Computed values

Ba3Mg4Zn2Sb6 (space group P31m), -0.8% uniaxial deformation along [11-20]; DFT (PBEsol); hole effective mass (harmonic mean over directions): 0.181 m₀; E_strain: 0.386 meV per atom; axial stress under uniaxial loading (tensile positive): -0.492 GPa
TaMo2B2 (space group P4/mbm), biaxial ε∥ = +0.8%, (001) plane; r2SCAN+SOC; V/N: 11.9 Å3/atom
Zr3PtPdNiAl3 (space group P-62c); TM (remark: doubtful: it includes the strain energy of another functional's geometry); energy relative to the P-6 ordering: -1.753 meV per atom
CsKRhF6 (space group P3m1); DFT (PBEsol); electronic density of states near the Fermi level (within about 0.2 eV): 0.862 states/eV per atom; DOS spin polarization near EF: -98.76 %; max. atomic spin moment ms: 0.532 μ_B
MnFePt2Ni4 (space group Pmm2), (001) biaxial strain, ε∥ = +1.6%, ε⊥ = 0; DFT (PBEsol) (remark: doubtful); E_strain: 8.565 meV per atom
YPt7 (space group Fm-3m); PET-OMAD-S (machine-learned potential) (remark: without LO-TO splitting); top zone-centre optical mode: 217 cm-1
C10H22Cl4Se2Sn (space group C2/c), at 1 GPa; r2SCAN+rVV10 (remark: doubtful); CBM effective mass: 4.24 m₀
Rh5NiCu4 (space group P3m1); HSEsol; calculated band gap: 0.00 eV
Sc2PdAg (space group Fm-3m); WC; formation enthalpy: -0.62 eV atom⁻¹
KTlO (space group C2/m), -3.6% axial strain along [010] at fixed cross-section; DD-PBE0; calculated band gap: 2.12 eV
NbVN2 (space group P-6m2); r2SCAN meta-GGA; V/N: 9.8 Å3/atom
Hf2GaC (space group R3m), external pressure of 6 GPa; AM05 (remark: doubtful: the average over energy may be far from the value at the Fermi level itself, and can even change the other way); electronic density of states near the Fermi level (within about 0.2 eV): 0.280 states/eV per atom
Mo2CoGe (space group F-43m); DFT (PBEsol); V/N: 13.7 Å3/atom
Nb3PdO8 (space group Cm); r2SCAN meta-GGA; electronic density of states near the Fermi level (within about 0.4 eV): 0.221 states/eV per atom
lanthanum yttrium oxide (space group P-6m2), biaxial ε∥ = +0.8%, (0001) plane; r2SCAN meta-GGA; V/N: 20.9 Å3/atom
HfZrS6 (space group Pm); B3PW91; calculated smallest direct gap: 2.410 eV; median photon energy hν for optical transitions: 6.671 eV
Cs2FeSe2 (space group Ibam); PET-OMat-S (machine-learned potential); lowest zone-centre optic mode frequency (negative when imaginary): 32.70 cm-1
InB3N2As2 (space group P-6m2); vdW-DF3-opt1; V/N: 17.2 Å3/atom
Y2CoIr2Pd (space group C2/m); HSE06 hybrid DFT (remark: not the ground state); electronic density of states near the Fermi level (within about 0.2 eV): 0.367 states/eV per atom; DOS spin polarization near EF: -14.31 %; max. atomic spin moment ms: 2.094 μ_B
trimanganese silicide (space group P6_3/mmc), 120° magnetically ordered state; HSE06 hybrid DFT; calculated band gap: 0.00 eV; vs lab value: Mn3Si (Fm-3m): band gap = 0 eV (a metal, no gap)
Li2HgSnS2Se2 (space group Fmm2); DFT (PBEsol) (remark: doubtful); total (electronic + ionic) dielectric constant: 11.6
PuIn3 (space group Pm-3m); PBEsol+SOC (remark: not the ground state); net spin moment: 1.26 μ_B/atom
SiH3F2NOS (space group P-1), external pressure of 0.5 GPa; rVV10; V/N: 12.7 Å3/atom
diyttrium carbide (space group R-3m); r2SCAN meta-GGA; calculated band gap: 0.00 eV; vs lab value: band gap = 0 eV (metallic, no gap)